Calculated properties

formula, symmetry, case, expt., functional, result
rhombohedral Fe2Ag4GaSi, R-3m, -, -, PBE, V/N 15.9 A^3/atom
monoclinic GeSiAs2O, Cc, -, -, r²SCAN, electron band mass 0.36 m0
B1-MoN, Fm-3m, -, MoN (P63mc): volume 10.01 Å³/atom (diffraction), PBE, V/N 10.2 A^3/atom
rhombohedral LiPtF6, R-3, -, -, rSCAN, V/N 11.6 A^3/atom
trigonal GeBi2Sb2Te7, P-3m1, -, -, rev-vdW-DF2, V/N 32.4 A^3/atom
monoclinic RuSTe, Cm, -, -, PET-OMat-S (machine-learned potential), V/N 20.5 A^3/atom
InP, -, "ε_[001] = +1.6%, uniaxial", -, GFN1-xTB (tight binding), wavenumber of the lowest-lying optical phonon at the Brillouin zone centre (negative if imaginary) 330.1 cm⁻¹
cubic Cd4Cr6O13, I-43m, -, -, PBE+U, maximum local spin moment 2.930 Bohr magnetons
NaKCl2, R-3m, on the lattice of NaAgCl2, -, PBE, wavenumber of the lowest-lying optical phonon at the Brillouin zone centre (negative if imaginary) 160.0 cm⁻¹; average high-frequency dielectric constant 2.595; directionally averaged long-wavelength refractive index 1.611; birefringence (ne − no) 0.006
tetragonal RuWO5, I4mm, -, -, PBEsol, magnetic moment 0.12 Bohr magnetons per atom
orthorhombic YScInN3, Imm2, shear strain of +1.8% between the [001] and [100] directions, -, r2SCAN+rVV10, electron band mass 0.42 m0
orthorhombic Zr3GeO8, Cmmm, -, -, PBE, bulk modulus 195 GPa